DFT results

Experiment gives NaB3O5 (P21/c) a volume of 11.12 Å³/atom (diffraction). With r2SCAN+rVV10, we obtain for NaB3O5 (space group P2_1, monoclinic) (spin-restricted) a cell volume per atom of 9.4 Å^3/atom.

With r2SCAN+rVV10, we obtain for CuICl (space group Cm, monoclinic) a cell volume per atom of 26.4 Å^3/atom.